First-principles data

crystal & symmetry & case & theory & result & expt. \\
\hline
Ta2MnFe3 & P63/mmc & (0001) surface & RPBE & adsorption energy of CO by RPBE -1.95 eV & - \\
cesium magnesium fluoride Cs2MgF4 & I4/mmm, #139 & - & DFT-HSE06 & calculated band gap 8.6 eV & - \\
Mn-Fe-Ga compound MnFe6Ga6 & R-3m, #166 & neutral Fe vacancy & DFT-r2SCAN & change of the net moment by a vacancy -2.01 μB & - \\
scandium oxide Sc6O & P-31m, #162 & - & DFT-PBEsol & volume 20 Å³/atom & - \\
Gd-Pd-Tl compound Gd3Pd2Tl3 & P-62m, #189 & (20-21) surface plane & DFT-r2SCAN & surface energy 1.0 J/m2 & - \\
ZrTi7N8 & Fm-3m & - & DFT-r2SCAN & shear modulus 190 GPa; Young's modulus 468 GPa & - \\
Mn2GeO4 & Pnma & - & r2SCAN+U & largest atomic moment 4.26 μB; magnetisation 0.00 T; lead of parallel spins over the best other order -21 meV per magnetic atom & - \\
orthorhombic calcium stannate & - & - & DFT-HSE06 & calculated least direct gap 4.32 eV; calculated band gap with spin-orbit coupling 4.23 eV; density 5.57 g/cm³; energy above competing phases -9 meV/atom & band gap = 4.6 eV (powder, diffuse reflectance), density = 5.572 g/cm³ (perovskite type, X-ray cell volume) \\